Q: What does r²SCANh give for MgHg3Se4 [P-43m]?
A: The formation energy is -0.6 eV/atom.

Q: What does r2SCAN give for a (0001)-oriented surface of C2 Lu3 Sb1 [P6$_3$/mmc, no. 194]?
A: The work function is 4.7 eV.

Task: estimate the r2SCAN result for a (011)-oriented surface of Nb1 Pt1 [Pmma, no. 51].
Answer: surface energy 2.3 J/m2

Task: estimate the r2SCAN result for a (40$\bar{1}$)-oriented surface of In1 Nb1 O4 [C2/m, no. 12].
Answer: surface energy 0.8 J/m2

Task: estimate the r²SCAN+U result for Cu1 Lu1 O3 [Pnma, no. 62].
Answer: bulk modulus 152 GPa

Q: What does the study of a defect in DD-RSH-CAM (with r²SCAN+rVV10's lattice and size correction) give for substitutional P on the Te site in Ga7 Te10 [R32, no. 155]?
A: The defect's donor level by DD-RSH-CAM, below the conduction-band bottom is 1.26 eV, the defect's acceptor level by DD-RSH-CAM, above the valence-band top is 0.49 eV and the defect's deepest level by DD-RSH-CAM, from the nearer band edge is 0.49 eV.

Task: estimate the r2SCAN result for a (101)-oriented surface of Au1 S1 Y2 [Cmcm, no. 63].
Answer: surface energy 0.9 J/m2

As measured, F6 Li2 Pd1 (P21/c) has a volume of 10.73 Å³/atom (diffraction).
Task: estimate the r²SCAN+rVV10 result for F6 Li2 Pd1 [P4$_2$/mnm, no. 136].
Answer: volume 10 Å³/atom

Task: estimate the r²SCAN+rVV10 result for O5 Sn1 Sr3 [I4/mcm, no. 140].
Answer: volume 16 Å³/atom

Q: What does r²SCAN+rVV10 give for Cr1 S6 Ta2 [P$\bar{3}$1m, no. 162]?
A: The magnetic moment is 0.2 μB/atom.

Q: What does r²SCAN+U give for Ba2 Cr1 O6 W1 [I4/mmm, no. 139]?
A: The largest atomic moment is 2.39 μB, the magnetisation is 0.00 T and the lead of parallel spins over the best other order is -82 meV per magnetic atom.

Q: What does a fit to the RPA's screening (on r²SCAN's bands) give for Cu6 S8 Se4 Sn3 Zn3 [Cm, no. 8]?
A: The inverse range of the screening is 1.23 Å⁻¹.